We ran SCAN on CaSrCsO₆Br in R3 (remark: doubtful: it includes the strain energy of another functional's geometry) and found that its formation energy per atom is -1.46 eV per atom.
When V₂Sr₃O₈ in R-3m is calculated with r2SCAN meta-GGA, the formation energy per atom is -3.16 eV per atom.
When HfZrLiCuSn4 in Pmm2 is calculated with DFT (PBEsol), the formation energy per atom is -0.38 eV per atom.
We ran MS-B86bl on Au7Al3 in C2/m (remark: doubtful: it includes the strain energy of another functional's geometry) and found that its formation energy per atom is -0.34 eV per atom.
When Rh₄Fe₃Si in I4/mmm is calculated with PET-OMat-S (machine-learned potential), the formation energy per atom is -0.27 eV per atom.
When Ga₂MgSiN₄ in Pmm2 is calculated with PET-OMAD-S (machine-learned potential), the formation energy per atom is -0.85 eV per atom.
When NiRuGe₂Si₂ in R-3m is calculated with r2SCAN meta-GGA, the formation energy per atom is -0.15 eV per atom.
We ran HSE06 hybrid DFT on Ga₃Ir₄FeLa₂ in P-4m2 (remark: not the ground state) and found that its formation energy per atom is -0.75 eV per atom.
We ran vdW-DF on Sn₂RuNiLa in P4/nmm (remark: doubtful: it includes the strain energy of another functional's geometry) and found that its formation energy per atom is -0.35 eV per atom.
We ran PET-OMat-S (machine-learned potential) on Ni₆PtCr in P4/mmm and found that its formation energy per atom is -0.03 eV per atom.
When Pd₂ZrMg in P6₃/mmc is calculated with optPBE-vdW, the formation energy per atom is -0.66 eV per atom.
When FeLiNa₂H₆ in P-3m1 is calculated with MACE-MPA-0 (machine-learned potential), the formation energy per atom is -0.24 eV per atom.
When TiZnCu₂S₂Se₂ in Ama2 is calculated with r2SCAN meta-GGA, the formation energy per atom is -0.74 eV per atom.
We ran DFT (PBEsol) on TiS2 in P42/mnm and found that its formation energy per atom is -1.26 eV per atom. Experiment gives TiS2 (P-3m1) a formation enthalpy of -407 kJ/mol (powder, thermochemical tables of Kubaschewski et al.).
When AlAuGeSe₄ in I-4 is calculated with r2SCAN meta-GGA, the formation energy per atom is -0.48 eV per atom.
When V₃CrP₄ in Pm is calculated with PET-OMat-S (machine-learned potential), the formation energy per atom is -0.75 eV per atom.
When La₄As₂SbBi in P2/m is calculated with AM05 (remark: doubtful: it includes the strain energy of another functional's geometry), the formation energy per atom is -1.32 eV per atom.
When RuSrBa₂O₆ in I4/m is calculated with r2SCAN meta-GGA, the formation energy per atom is -2.39 eV per atom.
We ran DFT (PBEsol) on ordered Hg₀.₄Zn₀.₆S₀.₆Te₀.₄ in R3m and found that its formation energy per atom is -0.38 eV per atom.
When Zr2FeNi9 in P4/mmm is calculated with r2SCAN+rVV10 (remark: doubtful: it includes the strain energy of another functional's geometry), the formation energy per atom is -0.29 eV per atom.
We ran r2SCAN+D3(BJ) on ordered In₀.₅Ga₀.₅Se in P3m1 and found that its formation energy per atom is -0.64 eV per atom.
We ran RPA@r2SCAN on MoTi₃ in Immm and found that its formation energy per atom is -0.01 eV per atom.
We ran RPA@r2SCAN on Ta₃Al in Immm and found that its formation energy per atom is -0.08 eV per atom. In the lab, Ta3Al (phase not stated) shows a formation enthalpy of -37.2 kJ/mol (298 K, Knudsen effusion mass spectrometry).
When InFe₂Nb₂ in P4/mbm is calculated with DFT (PBEsol), the formation energy per atom is -0.04 eV per atom.